Computed values

HSE03 predicts that the Co₃Ta (0001) surface (space group P6₃/mmc, no. 194) (6.2 Å thick film) has a net magnetic moment of 0.61 μB/atom.

PBEsol predicts that LaYAgAl (space group P4mm) has a density of states within about 0.2 eV of the Fermi level of 0.743 states/eV per atom, a mean Fermi velocity of 3.075 10⁵ m/s, a shear modulus (Hill average) of 26.99 GPa, a Young's modulus (Hill average) of 70.63 GPa, an elastic constant C11 of 80.43 GPa and an elastic constant C12 of 43.98 GPa.

PBEsol+D3(BJ) predicts that the U₂W (100) surface (space group I4/mmm, no. 139) (5.1 Å thick film) has a surface energy of 3.72 J/m2.

PET-OMat-S (machine-learned potential) gives BiSc₄Se₂Te (space group I4̄m2, no. 119) a bulk modulus of 68 GPa.

r2SCAN gives the Se₄V₅ (110) surface (space group I4/m, no. 87) (19.5 Å thick film) a mean distance to the nearest neighbour of 2.483 Å, a distance between the film's outermost nuclei of 17.66 Å and a shortest distance between two atoms of 2.448 Å.

HSE06 gives the (110) surface of ThAu2In (space group Fm-3m) (5.0 Å film) a computed band gap of 0.00 eV.

rVV10 predicts that the point defect Ta_{Bi} in rhombohedral bismuth(III) selenide (space group R3̄m, no. 166) (substitution level 1/14) (remark: doubtful) has a substitution energy of 0.39 eV.

HSE06 predicts that a (100) surface slab of CaNNiP (film thickness ~7 Å, plane indexed on the ordered lattice, Pb replacing the outermost Ca atoms) has a computed band gap of 0.00 eV.

optB88-vdW predicts that the point defect V_{Ta}⁰ (site 1 of 2) in RuSe₈Ta₃ (space group Cm, no. 8) (24-atom supercell, referenced to the pure elements) (remark: doubtful: it includes the strain energy of another functional's geometry) has a formation energy of 4.67 eV.

PBEsol gives the AlPd₂SrZn (100) surface (space group I4̄m2, no. 119) (6.3 Å thick film) a work function of 3.76 eV.

HSE06 predicts that the point defect O_{N} (site 3 of 4) in GaInN₂ (space group Pc, no. 7) (substitution level 1/16) has a computed widest gap near the Fermi level of 1.270 eV and a computed gap between filled and empty levels of 0.000 eV. Experimentally, In0.5Ga0.5N (alloy, wurtzite, P63mc) has a band gap of 1.75 eV (film, 295 K, optical absorption).

PET-OMAD-S (machine-learned potential) gives the point defect Ti_{Zr} (site 1 of 2) in B₂Co₃Zr (space group R3̄m, no. 166) (substitution level 1/6) a substitution energy of 0.24 eV.

r2SCAN+D3(BJ) gives a free-standing 2D crystal of Hf₂Se₈TaZr (space group Pm, no. 6) (1 ML) a cleavage energy of 0.37 J/m2.

PBEsol predicts that the CHf₄N (110) surface (space group I4₁md, no. 109) (10.7 Å thick film) has a work function of 3.37 eV.

r2SCAN gives the point defect Te_{Pb}⁰ (site 3 of 7) in Pb₇S₃Se₃Te (space group Cm, no. 8) (42-atom simulation cell) a computed widest gap near the Fermi level of 0.398 eV and a computed gap between filled and empty levels of 0.398 eV.

PBEsol gives the (010) surface of orthorhombic-I HfO2 (space group Pbca) (5.0 Å film) an ionization energy of 7.23 eV.